Calculated properties

DFT (r2SCAN) gives wurtzite ZnO in P63mc (-2.25% biaxial strain in the (10-10) plane) (remark: without LO-TO splitting) an ω_max(Γ) of 551 cm-1. Experiment gives unstrained ZnO (P63mc) a highest zone-centre phonon of 551.7 cm⁻¹ (single crystal, 10 K, inelastic neutron scattering).
MACE-MPA-0 (machine-learned potential) predicts that ZrRu2N in Cmmm, no. 65 has an isotropic shear modulus μ (Hill approximation) of 77.84 GPa, an isotropic Young's modulus in the Voigt–Reuss–Hill (VRH) scheme of 205.5 GPa, a Poisson's ratio from the Hill-averaged bulk and shear moduli of 0.320, a longitudinal wave velocity of the polycrystalline aggregate of 5.620 km s⁻¹, an isotropic aggregate VS of 2.891 km s⁻¹ and a Debye temperature from elastic wave velocities of 402.8 K.
DFT (LDA) gives Ca6Se3O2 in C2/m (+1% biaxial strain in the (001) plane) an E_strain of 1.616 meV per atom and a ⟨σ∥⟩ (tension positive) of 1.180 GPa.
AM05 predicts that super-Cmcm InSb (+2.4% axial strain in the [001] direction) has an average DOS within approximately ±0.4 eV of the Fermi level of 0.378 states/eV per atom and an applied uniaxial stress (σ > 0 for tension) of 1.213 GPa.
DFT-PBEsol gives CuSrLiCl3F3 in P1, no. 1 (remark: not the ground state; doubtful) a maximum zone-centre phonon frequency ω_max of the modelled cell of 402.4 cm-1.
DFT-PBEsol predicts that ZrNiCuAl in F-43m (+1.5% biaxial strain in the (001) plane, other dimensions held) has an average DOS within approximately ±0.2 eV of the Fermi level of 0.463 states/eV per atom, an average Fermi velocity of 3.694 10⁵ m/s, an E_strain of 6.399 meV per atom and a ⟨σ∥⟩ (tension positive) of 4.646 GPa.
DFT (r2SCAN) predicts that Rh5Mg in P-62m, no. 189 (-1% equibiaxial strain in (0001)) has a lowest Γ-point phonon frequency excluding acoustic modes (imaginary reported as negative) of 127.2 cm-1.
LAK predicts that NbTiY2Ge2 in P-4m2, no. 115 (cell parameters taken from Sc2TiNbGe2) has a net magnetization of 0.0 μB per atom.
DFT (r2SCAN) gives Co4P4SeS3 in R3, no. 146 a formation energy per atom of -0.6 eV/atom.
PBEsol+DMFT predicts that NiPt2Fe in P4/mmm, no. 123 (-1.5% axial strain in the [001] direction) has a maximum long-time d-shell magnetic moment in the paramagnetic phase of 2.809 μB and a maximum equal-time d-shell moment of 2.974 μB.
hybrid DFT (HSE06) gives In2CdZr in P4/mmm, no. 123 an elastic stiffness coefficient c33 of 157.3 GPa, an elastic stiffness coefficient c44 of 45.97 GPa, a Poisson's ratio from the Hill-averaged bulk and shear moduli of 0.264, a longitudinal wave velocity of the polycrystalline aggregate of 4.266 km s⁻¹, an isotropic aggregate VS of 2.416 km s⁻¹ and a Debye temperature from elastic wave velocities of 287.4 K.
DFT (r2SCAN) gives TiTaAl in P63/mmc a resistivity ρ at 300 K of 32 μΩ·cm.
DFT (r2SCAN) gives Al5As3O3 in Pmm2 a hole eff. mass (directional harmonic avg.) of 0.289 m_e.
HISS gives CuAgF6 in R-3, no. 148 (+2.4% equibiaxial strain in (11-20)) a net magnetization of 0.0 μB per atom.
DFT (r2SCAN) predicts that hR24-WB3 in R-3m has a lowest Γ-point phonon frequency excluding acoustic modes (imaginary reported as negative) of 191.8 cm-1.
DD-RSH-CAM gives CaMg7SeSTe6 in Pm a calculated bandgap energy of 3.7 eV.
optB86b-vdW predicts that Ti5NbC2N4 in Amm2 has a calculated bandgap energy of 0.0 eV.
MS2 predicts that InAuTi4C2 in P-6m2, no. 187 has a V/N of 14 Å³ per atom.
rSCAN gives Mg2Sc2Cu3 in R-3m (remark: doubtful: it includes the strain energy of another functional's geometry) a formation energy per atom of -0.1 eV/atom.
DFT (r2SCAN) gives Ag2PbSe2 in P-3m1, no. 164 an isotropic shear modulus μ (Hill approximation) of 18.29 GPa, an isotropic Young's modulus in the Voigt–Reuss–Hill (VRH) scheme of 49.59 GPa, an elastic stiffness coefficient c11 of 81.39 GPa, an elastic stiffness coefficient c12 of 44.91 GPa and an elastic stiffness coefficient c13 of 44.96 GPa.
DFT (LDA) gives ZnPb2Cd2Se5 in R3m, no. 160 a formation energy per atom of -0.4 eV/atom.
PET-OMat-S+D3(BJ) (machine-learned potential) gives Sc2MgSe4 in R-3m, no. 166 a formation energy per atom of -1.3 eV/atom.
hybrid DFT (HSE06) gives Mn5Sc in F-43m, no. 216 (remark: not the ground state; doubtful; without LO-TO splitting) an ω_max(Γ) of 257 cm-1.
DFT (r2SCAN) gives La2IrAg in R3m (on the lattice of La2NiAg) a mean nearest-neighbor separation of 2.947 Å and a mean distance between the iridium site and the 6 closest atoms of 2.863 Å.
DFT (r2SCAN) gives PdWTiHf in P4mm, no. 99 (cell parameters taken from HfTiNbPd) a phonon resistivity ρph perpendicular to c at room temperature of 17.37 μΩ·cm, an e-ph resistivity at room temperature (I ∥ c) of 31.66 μΩ·cm, an electron-phonon coupling parameter of 0.406 and an electronic mean free path ℓ at room temperature of 6.859 nm.
DFT-PBEsol predicts that PbZnAg2S2Te2 in Fmm2, no. 42 has a formation energy per atom of -0.2 eV/atom.
evGW0@r²SCAN predicts that SnSi4 in C2/m has a calculated Eg (direct) of 0.957 eV.
DFT-PBEsol predicts that Al2Rh3Fe in P4/mmm, no. 123 has an isotropic aggregate VS of 3.391 km s⁻¹ and a Debye temperature from elastic wave velocities of 478.5 K.
DFT-PBEsol gives In4NPAs2 in P3m1, no. 156 a formation energy per atom of 0.0 eV/atom.
LAK gives NaCl-type BaTe (+3% equibiaxial strain in (110)) an E_strain of 13.74 meV per atom and a ⟨σ∥⟩ (tension positive) of 1.574 GPa.
r²SCAN+D3(BJ) predicts that SiP in R-3m has a calculated bandgap energy of 0.7 eV. In experiments on SiP (Cmc21), the band gap is 1.71 eV.
DD-r²SCANH gives GaNaBr3 in C2/m, no. 12 a calculated bandgap energy of 5.9 eV.